DFT results

CuF3 in C2/m by SevenNet-0+D3(BJ) (machine-learned potential) => volume per atom 12.6 Å³ per atom
Ca₂Nb₂O₇ (calcium pyroniobate) in C2/m by PBEsol => volume per atom 15.8 Å³ per atom [observed: Ca2Nb2O7 (Pna21): volume = 12.73 Å³/atom (293 K, diffraction)]
half-Heusler MgPdSb in F-43m by SevenNet-l3i5 (machine-learned potential) => volume per atom 21.4 Å³ per atom
L10 VPt by PET-OMat-S (machine-learned potential) => volume per atom 14.3 Å³ per atom [observed: volume = 14.08 Å³/atom (diffraction)]
Ag₇Cu in Cmmm by EAM (force field) => volume per atom 16.5 Å³ per atom
Ti5NbC2As2 in Amm2 by PET-MAD-S 1.6 (machine-learned potential) => volume per atom 13.8 Å³ per atom
Sr2CuPd in Cm by PET-MAD-S 1.6 (machine-learned potential) => volume per atom 32.3 Å³ per atom
Hg₅Se₃Te₂ in Imm2 by r²SCAN+D4 => volume per atom 31.4 Å³ per atom
Fe3Co2Si3 in Cmmm by PBEsol => volume per atom 10.5 Å³ per atom
Ag₂CdGeS₂Se₂ in Fmm2 by PBEsol => volume per atom 23.9 Å³ per atom
Y₂NiZn in Fm-3m by SevenNet-l3i5 (machine-learned potential) => volume per atom 21.1 Å³ per atom
Ni4ZnO5 in Immm by rigid-ion Morse (force field) (remark: not the ground state) => volume per atom 9.2 Å³ per atom
Ag₄Cu in C2/c by EAM (force field) => volume per atom 16.3 Å³ per atom
Mg₆Pd₂Cu in P-3m1 by r2SCAN => volume per atom 17.4 Å³ per atom
Ti₅Ga₃ in I4/mcm by MACE-MPA-0 (machine-learned potential) => volume per atom 16.1 Å³ per atom [observed: Ti5Ga3 (P63/mcm): volume = 16.55 Å³/atom (diffraction)]
CdHgMg₂SSe₃ in Cm by PBEsol => volume per atom 26.5 Å³ per atom
Pt₂AuZn₃ in P4/mmm by r2SCAN => volume per atom 14.7 Å³ per atom
Pd₅Zn₄Al in P4/mmm by r2SCAN => volume per atom 14.0 Å³ per atom
TaAg₅Pt₃ in Imm2 by EAM (force field) => volume per atom 16.1 Å³ per atom
rhombohedral KO₃I by SevenNet-0 (machine-learned potential) => volume per atom 18.8 Å³ per atom [observed: KO3I (P1): volume = 17.78 Å³/atom (diffraction)]
HfZr₃Pt₄Pd₈ in I4/mmm by r2SCAN => volume per atom 16.0 Å³ per atom
TaV₂N in C2/m by MACE-MPA-0 (machine-learned potential) => volume per atom 12.3 Å³ per atom
V₄SeS₇ in P3m1 by rVV10 => volume per atom 18.1 Å³ per atom
Ta₂NbV₃Ge₄ in Amm2 by PET-OMAD-S (machine-learned potential) => volume per atom 15.0 Å³ per atom